First-principles data

* Rb₂PdH₆ in Fm3̄m, +1% biaxial strain parallel to (001), zero out-of-plane strain: MGGAC (remark: doubtful) direction-averaged hole mass m_h (harmonic mean) 4.661 m₀
* C₁₈H₈N₄O₂ in C2/m, +2% strain applied along the [100] axis: rVV10 (remark: doubtful) direction-averaged hole mass m_h (harmonic mean) 1.861 m₀
* Au₃NbS₃Se in R3m: PBEsol direction-averaged hole mass m_h (harmonic mean) 0.463 m₀, Voigt–Reuss–Hill shear modulus 21.22 GPa, polycrystalline Young's modulus (Hill) 54.36 GPa, c11 68.89 GPa, c12 25.48 GPa
* CsMg₂Zn₂As₃ in Pmmm: LDA direction-averaged hole mass m_h (harmonic mean) 0.249 m₀
* WSSe in Pm, uniaxial [001] strain of +2.25%, laterally clamped: rev-vdW-DF2 direction-averaged hole mass m_h (harmonic mean) 0.868 m₀, strain energy 1.102 meV/atom, uniaxial tensile stress (negative in compression) 0.906 GPa
* Ga₃Al₄As₆Sb in Imm2: r2SCAN direction-averaged hole mass m_h (harmonic mean) 0.233 m₀
* Na2SiSe3 in Cmc21: SCAN (remark: doubtful: the cell isn't fully relaxed) direction-averaged hole mass m_h (harmonic mean) 1.037 m₀
* Rb₂TeSeS₄ in P1, uniaxial [001] strain of +2.4%, laterally clamped: r2SCAN (remark: doubtful) direction-averaged hole mass m_h (harmonic mean) 1.304 m₀
* KLuTe₂ in R3̄m: BEEF-vdW direction-averaged hole mass m_h (harmonic mean) 0.334 m₀, Voigt–Reuss–Hill shear modulus 18.46 GPa, polycrystalline Young's modulus (Hill) 45.61 GPa, c11 57.13 GPa, c12 14.66 GPa
* Cs₂TlAlCl₆ in Fm3̄m, biaxially strained by -1.5% in the (111) plane: PBEsol direction-averaged hole mass m_h (harmonic mean) 1.158 m₀, strain energy 0.939 meV/atom, ⟨σ_∥⟩ (tension positive) -0.285 GPa
* Sn₂SiSe₃S in Cc: LDA direction-averaged hole mass m_h (harmonic mean) 0.716 m₀
* H₃GaNF₃ in Aem2: r2SCAN (remark: doubtful) direction-averaged hole mass m_h (harmonic mean) 4.186 m₀
* PbCd₄Se₅ in Imm2: mTASK direction-averaged hole mass m_h (harmonic mean) 1.760 m₀
* C₂H₆N₄Se₂ in P2₁/c, biaxially strained by +1% in the (001) plane: r2SCAN direction-averaged hole mass m_h (harmonic mean) 1.383 m₀
* C₈H₁₄O₆Te₂ in P1̄: OFR2 (remark: doubtful) direction-averaged hole mass m_h (harmonic mean) 3.300 m₀
* Pb3HgS4 in P1: PBEsol direction-averaged hole mass m_h (harmonic mean) 0.155 m₀
* titanium trisulfide in P2₁/m: SCAN+rVV10 (remark: doubtful) direction-averaged hole mass m_h (harmonic mean) 0.684 m₀; vs expt.: hole mass 0.95 m_e (along b, nano-ARPES)
* Ag₃CuS₂ in I4₁/a, biaxially strained by -1.6% in the (001) plane: r2SCAN direction-averaged hole mass m_h (harmonic mean) 0.675 m₀, median of the optical transition energies 4.061 eV, strain energy 1.057 meV/atom, ⟨σ_∥⟩ (tension positive) -0.441 GPa
* zinc-blende PbTe in F-43m: LDA (remark: doubtful: the gap is so narrow that the bands may be inverted) direction-averaged hole mass m_h (harmonic mean) 0.394 m₀; vs expt.: PbTe (halite, Fm-3m): hole mass 0.2 m_e (300 K)
* BaSrGe₂Se₄ in P2/m: TASK (remark: doubtful) direction-averaged hole mass m_h (harmonic mean) 0.585 m₀
* AgC6F5 in Cmcm, +1.12% shear strain between [001] and [100]: LDA direction-averaged hole mass m_h (harmonic mean) 1.052 m₀
* HoSb₂O₄Cl in P4/mmm: PBEsol (remark: doubtful) direction-averaged hole mass m_h (harmonic mean) 2.186 m₀
* ZnAs2Te in R3m: r²SCAN+D3(BJ) direction-averaged hole mass m_h (harmonic mean) 0.259 m₀
* CsZnIrCl₆ in P312: HLE17 (remark: doubtful) direction-averaged hole mass m_h (harmonic mean) 4.031 m₀